First-principles data

- KSnP (P63mc): DFT (PBEsol) elastic constant C13 15.86 GPa, elastic constant C33 47.46 GPa, elastic constant C44 17.04 GPa, Poisson's ratio (Hill average) 0.237, longitudinal speed of sound in a polycrystal 4.004 km/s, transverse speed of sound in a polycrystal 2.352 km/s
- ScInGa2O6 (P-3m1): DFT (PBEsol) elastic constant C13 139.3 GPa, elastic constant C33 276.4 GPa, elastic constant C44 98.38 GPa, Poisson's ratio (Hill average) 0.315, longitudinal speed of sound in a polycrystal 7.158 km/s, transverse speed of sound in a polycrystal 3.719 km/s
- chalcopyrite-type zinc tin phosphide: revPBE+D3(BJ) elastic constant C13 56.85 GPa, elastic constant C33 110.8 GPa, elastic constant C44 52.59 GPa, Poisson's ratio (Hill average) 0.271, longitudinal speed of sound in a polycrystal 5.281 km/s, transverse speed of sound in a polycrystal 2.961 km/s
- 1T-PtSe2 (P-3m1): rev-vdW-DF2 elastic constant C13 37.24 GPa, elastic constant C33 46.83 GPa, elastic constant C44 36.46 GPa, Poisson's ratio (Hill average) 0.243 [experiment: PtSe2 (layered, P-3m1): C33 31.8 GPa (film, low-frequency Raman and coherent phonon spectroscopy)]
- bct tin (I4/mmm): DFT-LDA elastic constant C13 56.18 GPa, elastic constant C33 81.07 GPa, elastic constant C44 13.83 GPa, Poisson's ratio (Hill average) 0.394, longitudinal speed of sound in a polycrystal 3.174 km/s, transverse speed of sound in a polycrystal 1.329 km/s [experiment: Sn (I41/amd): transverse speed of sound 1670 m/s (298 K, rolled); Sn (beta (white tin), I41/amd): Poisson's ratio 0.33; Sn (phase not stated): longitudinal speed of sound 3.32 km/s (plate (bulk) velocity)]
- ScAlO3 (R3c): DFT (PBE) elastic constant C13 89.53 GPa, elastic constant C33 245.6 GPa, elastic constant C44 96.08 GPa, Poisson's ratio (Hill average) 0.267, longitudinal speed of sound in a polycrystal 8.834 km/s, transverse speed of sound in a polycrystal 4.982 km/s [experiment: ScAlO3 (perovskite, Pnma): longitudinal speed of sound 10.08 km/s (isotropic aggregate value), transverse speed of sound 5.72 km/s (isotropic aggregate)]
- Y2ScAlO6 (P-6m2): DFT (PBEsol) elastic constant C13 126.5 GPa, elastic constant C33 253.3 GPa, elastic constant C44 99.66 GPa, Poisson's ratio (Hill average) 0.305, longitudinal speed of sound in a polycrystal 7.723 km/s, transverse speed of sound in a polycrystal 4.090 km/s
- HfTiN2 (P4/mmm): r2SCAN meta-GGA elastic constant C13 124.0 GPa, elastic constant C33 609.9 GPa, elastic constant C44 148.1 GPa, Poisson's ratio (Hill average) 0.236, longitudinal speed of sound in a polycrystal 7.270 km/s, transverse speed of sound in a polycrystal 4.272 km/s
- HfAl (P4/mmm): DFT (PBEsol) elastic constant C13 88.02 GPa, elastic constant C33 166.1 GPa, elastic constant C44 105.5 GPa, Poisson's ratio (Hill average) 0.266, longitudinal speed of sound in a polycrystal 4.696 km/s, transverse speed of sound in a polycrystal 2.653 km/s
- HfTe2 (P-3m1): PBE+D3(BJ) elastic constant C13 13.94 GPa, elastic constant C33 55.42 GPa, elastic constant C44 22.38 GPa
- YScGaN3 (P3m1): r2SCAN meta-GGA elastic constant C13 95.78 GPa, elastic constant C33 396.9 GPa, elastic constant C44 83.86 GPa, Poisson's ratio (Hill average) 0.316, longitudinal speed of sound in a polycrystal 7.286 km/s, transverse speed of sound in a polycrystal 3.777 km/s
- BiInN2 (P4/mmm): DFT (PBE) elastic constant C13 83.18 GPa, elastic constant C33 236.9 GPa, elastic constant C44 73.03 GPa, Poisson's ratio (Hill average) 0.271, longitudinal speed of sound in a polycrystal 4.884 km/s, transverse speed of sound in a polycrystal 2.736 km/s